When ordered Sn₀.₁₂₅Si₀.₈₇₅C [R3m, rhombohedral] (+3% biaxial (0001) strain at constant perpendicular cell length) is calculated with GFN1-xTB (tight binding), the mean electron effective mass is 0.79 electron masses. When AlB5N3P3 [Amm2] (at 3 GPa) is calculated with r²SCAN+rVV10 (remark: doubtful), the density of states within about 0.4 eV of the Fermi level is 0.124 states/eV per atom. We ran PBEsol on TlCu4Se3 [P4/mmm] (-3% uniaxial strain along [001]) and found that its mean transverse strain is 1.304 %. We ran LDA on Mg2CdGeO4 [P4mm] and found that its mean electron effective mass is 0.49 electron masses. We ran PBEsol on MgZn2O3 [P3m1] (P3m1 order with 17% unlike pairs) (remark: doubtful: it includes the strain energy of another functional's geometry) and found that its formation energy is -1.83 eV per atom. Measurements on unstrained Ga2CdSe4 (I-4) find an electron mass of 0.14 m_e (single crystal, 13 K, analysis of measured exciton spectra). We ran PBE+D3 on defect chalcopyrite Ga₂CdSe₄ [I-4, tetragonal] (+1.5% biaxial (110) strain at constant perpendicular cell length) and found that its mean electron effective mass is 0.14 electron masses. When Sn3C2Ge [Imm2] is calculated with MACE-MPA-0 (machine-learned potential), the volume is 20.0 Å³ per atom. When GeSi₂N₄ [P2₁/m, monoclinic] (biaxial ε∥ = +1.5%, (001) plane) is calculated with HSE06@PBE, the calculated band gap is 5.02 eV.